With DFT-HSE06, we obtain for Mg$_2$WO$_5$ in Cmcm a lattice parameter a of 3.787 Å, a lattice parameter b of 10.10 Å and a unit-cell parameter c of 10.02 Å. Calculations on a Te substitutional on S (site 6 of 6) in HfTiS$_3$Se in Cm (1-in-18 replacement) with r2SCAN+D3(BJ) yield a lattice parameter a of 13.36 Å, a lattice parameter b of 3.572 Å, a unit-cell parameter c of 12.36 Å, an average distance from the dopant site to its 3 nearest neighbors of 2.809 Å and a change in average atomic volume of 2.008 %. Calculations on a Pt substitutional on Pd (4-fold site) in Ba$_2$YPd$_3$Sb$_4$ in C222 (1-in-9 replacement) with DFT-r2SCAN yield a lattice parameter a of 6.711 Å, a lattice parameter b of 6.718 Å, a unit-cell parameter c of 11.79 Å, an average distance from the dopant site to its 4 nearest neighbors of 2.948 Å and a change in average atomic volume of -0.377 %. Calculations on ScRh$_2$Si in I4/mmm with DFT-r2SCAN yield a lattice parameter a of 4.148 Å and a unit-cell parameter c of 6.658 Å. With DFT-HSE06, we obtain for Ga$_3$Al$_2$As$_3$Sb$_2$ in Cm a lattice parameter a of 13.74 Å, a lattice parameter b of 4.154 Å, a unit-cell parameter c of 10.17 Å, a ρ$_{calc}$ of 4.812 g/cm^3, an average nearest-neighbor distance of 2.502 Å and an interaxial angle β in the conventional cell of 119.6 deg. With DFT-r2SCAN, we obtain for LiAgGa$_2$S$_4$ in I$\bar{4}$ a lattice parameter a of 5.665 Å and a unit-cell parameter c of 10.34 Å. With DFT-r2SCAN, we obtain for a Si substitutional on Pt in damiaoite (PtIn$_2$) (x_Si = 12.5%) a lattice parameter a of 6.421 Å, an average distance from the dopant site to its 8 nearest neighbors of 2.848 Å and a change in average atomic volume of 0.784 %. Calculations on a B substitutional on C (next to 3 Ta and 3 V) in TaNbVC$_2$ in R3m (1-in-14 replacement) with DFT-r2SCAN yield a lattice parameter a of 3.097 Å, a unit-cell parameter c of 21.67 Å, an average distance from the dopant site to its 6 nearest neighbors of 2.175 Å and a change in average atomic volume of 0.401 %. Calculations on MoNi$_2$Cu in P4/mmm with DFT-r2SCAN yield a lattice parameter a of 2.607 Å, a unit-cell parameter c of 7.019 Å, a ρ$_{calc}$ of 9.642 g/cm^3, an average nearest-neighbor distance of 2.513 Å and a separation of the closest pair of atoms of 2.482 Å. Calculations on a Cr substitutional on Cu (site 1 of 2) in La$_3$Cu$_2$BiO$_8$ in P4mm (1-in-4 replacement) with DFT-r2SCAN yield a lattice parameter a of 3.989 Å, a unit-cell parameter c of 12.62 Å, an average distance from the dopant site to its 4 nearest neighbors of 1.947 Å and a change in average atomic volume of 0.856 %. With DFT-r2SCAN, we obtain for Rb$_2$NaCuF$_6$ in Fm$\bar{3}$m a lattice parameter a of 8.345 Å. In the lab, Rb2NaCuF6 (Fm-3m) shows a = 8.368 Å (cubic elpasolite). With DFT-r2SCAN, we obtain for a Cu substitutional on Cr in Mo$_7$Cr in R$\bar{3}$m (1-in-4 replacement) a lattice parameter a of 8.817 Å, a unit-cell parameter c of 10.82 Å, an average distance from the dopant site to its 8 nearest neighbors of 2.733 Å and a change in average atomic volume of 0.109 %. With DFT-r2SCAN, we obtain for Ta substituting for Sn in A15 Mo3Sn in Pm-3n (1 in 8) a lattice parameter a of 5.095 Å, an average distance from the dopant site to its 12 nearest neighbors of 2.828 Å and a change in average atomic volume of 0.071 %. Calculations on a Li substitutional on Al in Mn$_2$CoAl in F$\bar{4}$3m (1-in-8 replacement) with DFT-r2SCAN yield a lattice parameter a of 5.881 Å, an average distance from the dopant site to its 8 nearest neighbors of 2.486 Å and a change in average atomic volume of -1.390 %. Calculations on a Cd substitutional on Sn in CrRu$_2$Sn in R$\bar{3}$m (1-in-8 replacement) with DFT-r2SCAN yield a lattice parameter a of 4.378 Å, a unit-cell parameter c of 10.71 Å, an average distance from the dopant site to its 8 nearest neighbors of 2.705 Å and a change in average atomic volume of 0.010 %. Calculations on an Ir substitutional on W in 2H-tungsten ditelluride (1-in-8 replacement) with r2SCAN+rVV10 yield a lattice parameter a of 3.545 Å, a unit-cell parameter c of 14.23 Å, an average distance from the dopant site to its 6 nearest neighbors of 2.739 Å and a change in average atomic volume of 0.563 %. With rev-vdW-DF2, we obtain for In2TeSe in P-6m2 a lattice parameter a of 4.216 Å and a unit-cell parameter c of 17.07 Å. Calculations on BaFeCoP$_2$ in I$\bar{4}$m2 with DFT-PBEsol yield a lattice parameter a of 3.714 Å, a unit-cell parameter c of 12.38 Å, a ρ$_{calc}$ of 6.108 g/cm^3, an average nearest-neighbor distance of 2.399 Å and a separation of the closest pair of atoms of 2.180 Å. Calculations on In$_4$Ga$_2$As$_3$Sb$_3$ in Pm with DFT-r2SCAN yield a lattice parameter a of 7.582 Å, a lattice parameter b of 4.377 Å and a unit-cell parameter c of 10.76 Å. With DFT-r2SCAN, we obtain for Ti$_4$C$_3$Bi in R$\bar{3}$m a lattice parameter a of 3.175 Å and a unit-cell parameter c of 35.99 Å. With DFT-r2SCAN, we obtain for a F substitutional on N (next to 2 Hf, 3 Nb and 1 Zr) in HfZrNb$_2$N$_4$ in C2/m (x_F = 6.25%) a lattice parameter a of 10.58 Å, a lattice parameter b of 3.188 Å, a unit-cell parameter c of 5.525 Å, an average distance from the dopant site to its 6 nearest neighbors of 2.480 Å and a change in average atomic volume of 1.423 %. Calculations on stibnite-type bismuth sulfide with HSE06+D3 yield a lattice parameter a of 11.42 Å, a lattice parameter b of 3.965 Å, a unit-cell parameter c of 11.08 Å, a ρ$_{calc}$ of 6.803 g/cm^3, an average nearest-neighbor distance of 2.628 Å and an average distance d$_{avg}$ from S to the 3 nearest atoms of 2.770 Å. Measurements on it find a = 11.269, b = 3.972, c = 11.129 Å (diffraction, on the paper's own axes) and a density of 6.8081 g/cm³ (bismuthinite, stibnite type, 299 K, X-ray diffraction). Calculations on a Ti substitutional on Ta in TaVRh$_6$ in P4/mmm (1-in-4 replacement) with DFT-r2SCAN yield a lattice parameter a of 5.400 Å, a unit-cell parameter c of 3.810 Å, an average distance from the dopant site to its 12 nearest neighbors of 2.709 Å and a change in average atomic volume of -0.465 %. With DFT-r2SCAN, we obtain for NbMo$_4$PtAl$_2$ in Pm a lattice parameter a of 4.888 Å, a lattice parameter b of 4.944 Å, a unit-cell parameter c of 5.136 Å, a ρ$_{calc}$ of 9.708 g/cm^3, an average nearest-neighbor distance of 2.540 Å and an average distance d$_{avg}$ from Pt to the 14 nearest atoms of 2.901 Å.